DFT results

- Rb2Cd2F4BrCl (I4mm, #107), at 1 GPa: PBE0 calculated smallest direct gap 5.436 eV
- Cs2AuI (P4/mmm, #123): HSE06 calculated smallest direct gap 3.274 eV
- MgV2O6 (C2/m, #12), +1.6% biaxial strain in the (001) plane: PBEsol+U (remark: doubtful: this method may have relaxed the cell to another structure than the given one) calculated smallest direct gap 2.967 eV
- MgSn2S2Se (Immm, #71): HSE06 calculated smallest direct gap 1.173 eV
- SrCaO2 (R-3m, #166), -3% biaxial strain in the (11-20) plane: HSE06 calculated smallest direct gap 5.053 eV
- CsLi2P (R-3m, #166), on the lattice of CsLi2As: PBEsol calculated smallest direct gap 0.634 eV
- half-Heusler NbIrGe (F-43m): N12-SX calculated smallest direct gap 2.206 eV
- GaBrI2 (P-1, #2): HSE06+D3 calculated smallest direct gap 3.396 eV
- Mg3N2 (R-3c, #167), +1% uniaxial strain along [0001], other dimensions held: mBJ calculated smallest direct gap 2.467 eV; vs lab value: unstrained Mg3N2 (anti-bixbyite, Ia-3): band gap 2.8 eV
- WMoO6 (R3m, #160): N12 calculated smallest direct gap 2.014 eV
- MgCd2Zn2Se5 (I-4m2, #119): LDA calculated smallest direct gap 0.897 eV
- Ag2InGaSe4 (I-4): HSE06 calculated smallest direct gap 1.177 eV; vs lab value: AgGa0.5In0.5Se2 (alloy, I-42d): band gap 1.4 eV (optical transmission edge)
- Ga2SeS (R3m, #160), +1% uniaxial strain along [1-100], other dimensions held: LDA calculated smallest direct gap 0.831 eV
- CdZn2HgSeTe3 (Cm, #8), +2% biaxial strain in the (001) plane, other dimensions held: PBEsol calculated smallest direct gap 0.194 eV
- CaPdSb2O6 (R3, #146): HSE06 calculated smallest direct gap 2.132 eV
- W3MoS3Se5 (P3m1, #156), +1% biaxial strain in the (0001) plane: MS2 calculated smallest direct gap 0.777 eV
- wolframite-type ScTaO4: DD-RSH-CAM+SOC calculated smallest direct gap 7.115 eV
- MgH4O2Br2 (C2/m, #12): DD-r2SCANH calculated smallest direct gap 7.847 eV
- HgSiF6 (R-3): HSE06 calculated smallest direct gap 5.535 eV
- Rb2NaLiS2 (P-4m2, #115): LDA calculated smallest direct gap 2.512 eV
- RaAuSeF (P4/nmm, #129), -0.5% biaxial strain in the (110) plane: B1WC calculated smallest direct gap 1.109 eV
- CdZn5S6 (Pmm2): HSE06 calculated smallest direct gap 3.025 eV
- Ga3B4P7 (I-4m2, #119), -3% biaxial strain in the (100) plane, other dimensions held: r2SCAN+D4 (remark: doubtful: the gap is so narrow that the bands may be crossed or inverted) calculated smallest direct gap 0.069 eV
- CdB2O4 (Cccm, #66), -0.8% uniaxial strain along [100]: PBEsol calculated smallest direct gap 3.080 eV
- Li2Sr2PAs (P-6m2, #187): DD-r2SCANH calculated smallest direct gap 2.317 eV
- SnO (Pmn21, #31), +1% biaxial strain in the (001) plane: rVV10 calculated smallest direct gap 2.168 eV; vs lab value: unstrained SnO (P4/nmm): smallest direct gap 2.5 eV
- KLi2AsS4 (I-42m, #121): HSE06 calculated smallest direct gap 3.041 eV
- Cs2PdCl6 (Fm-3m, #225): HSE06@PBE calculated smallest direct gap 2.667 eV
- CdZnSnSe4 (I-4, #82), +2% biaxial strain in the (001) plane, other dimensions held: HSE06 calculated smallest direct gap 1.746 eV
- Ti2Ge5C7 (R3m, #160), +1.2% biaxial strain in the (0001) plane: HSE06 calculated smallest direct gap 2.376 eV
- KNaZn2As2 (P-3m1), on the lattice of KNaZn2P2: PBE0-1/3 calculated smallest direct gap 2.709 eV
- Y4GeO8 (C2/m, #12): r2SCANh calculated smallest direct gap 4.500 eV